[DFT-r2SCAN] SnSrLi₂Se₄ (space group I4̄2m): mean electronic relative permittivity = 5.395, long-wavelength refractive index (mean over directions) = 2.323, birefringence (extraordinary less ordinary index) = -0.051
[DFT-r2SCAN] SnN₂ (space group Pa3̄): Poisson's ratio (Hill average) = 0.201, longitudinal speed of sound in a polycrystal = 7.574 km/s, transverse speed of sound in a polycrystal = 4.634 km/s, elastic Debye temperature = 684.9 K
[r²SCAN+SOC] In₂Au (space group Fm3̄m), -0.5% biaxial strain in the (110) plane: calculated band gap = 0.00 eV; vs measured: unstrained In2Au (Fm-3m): band gap 0 eV (a metal, no gap)
[DFT-r2SCAN] FeCeGe₃ (space group I4mm), +1% uniaxial strain along [001]: energy relative to the unstrained cell = 0.767 meV/atom, uniaxial stress, positive in tension = 1.476 GPa
[DFT-HSE06] Mn₂LuSi₂ (space group I4/mmm) (remark: doubtful): volume = 17.4 Å³/atom
[DFT-r2SCAN] Al6PAs5 (space group P-4m2), at 1 GPa: change in volume = -1.229 %
[DFT-r2SCAN] PtPd₂V (space group P4/mmm), -0.8% biaxial strain in the (100) plane: net magnetic moment = 0.34 μB/atom
[RPA@r²SCAN] MoZrSe₂Te₂ (space group P3m1): formation energy = -0.71 eV/atom
[DFT-PBEsol] PbSnIn₂ (space group I4̄m2) (remark: without LO-TO splitting): highest zone-center phonon frequency = 105 cm-1
[PET-OMat-S (machine-learned potential)] Tl₂HSI (space group P4mm): lowest optical phonon at the zone centre (negative if imaginary) = 22.93 cm⁻¹
[PET-MAD-S 1.6 (machine-learned potential)] InAuLaSr (space group F4̄3m): bulk modulus = 50 GPa
[Buckingham (force field)] anatase (TiO₂), +3% shear strain between [001] and [100]: energy relative to the unstrained cell = 0.813 meV/atom, shear stress = 0.777 GPa
[DFT-HSE06] IrAgCuAl (space group F-43m): formation energy = -0.25 eV/atom
[DFT-PBEsol] CuW₂ (space group P3̄m1): elastic constant C13 = 161.0 GPa, elastic constant C33 = 514.6 GPa, elastic constant C44 = 65.79 GPa, Drude plasma energy (mean over directions) = 5.307 eV, Drude plasma energy (in the basal plane) = 4.846 eV, Drude plasma energy (along c) = 6.127 eV
[HLE16] RuLuLiH₆ (space group F4̄3m) (remark: doubtful): hole mass (harmonic mean over directions) = 7.975 m_e
[DFT (LDA)] SnAgKCl₆ (space group P312) (remark: doubtful): hole mass (harmonic mean over directions) = 2.749 m_e
[PET-OMat-S (machine-learned potential)] ZnNiLu₂ (space group Fm3̄m): longitudinal speed of sound in a polycrystal = 3.489 km/s, transverse speed of sound in a polycrystal = 1.740 km/s, elastic Debye temperature = 216.6 K
[DFT-HSE06] Zn₂CdBe₂S₅ (space group R3m), +2% biaxial strain in the (11-20) plane: calculated smallest direct gap = 2.952 eV, energy relative to the unstrained cell = 6.991 meV/atom, mean in-plane stress, positive in tension = 2.947 GPa
[rev-vdW-DF2] Sn₃AlSr (space group I4mm) (remark: doubtful: this method may have relaxed the cell to another structure than the given one): volume = 29.8 Å³/atom
[DFT-PBEsol] SnAlPd (space group F4̄3m): volume = 19.3 Å³/atom
[DFT-r2SCAN] SnNi₈ (space group I4/mmm), +3% biaxial strain in the (001) plane: density of states within about 0.2 eV of the Fermi level = 1.139 states/eV per atom, spin polarisation near the Fermi level = -67.20 %, largest spin moment on one atom = 0.663 μB, energy relative to the unstrained cell = 13.97 meV/atom, mean in-plane stress, positive in tension = 5.943 GPa
[DFT-r2SCAN] ordered MgPbS₀.₅Se₁.₅ (space group P3m1), on the lattice of Mg2Hg2SSe3 (remark: without LO-TO splitting): highest zone-center phonon frequency = 411 cm-1
[DFT-r2SCAN] NbAgCu4 (space group F-43m), on the lattice of NbRuCu4 (remark: without LO-TO splitting): highest zone-center phonon frequency = 393 cm-1
[LDA (VWN)] CuV₂Si (space group P4/mmm), on the lattice of V2CuAl: density of states within about 0.2 eV of the Fermi level = 0.589 states/eV per atom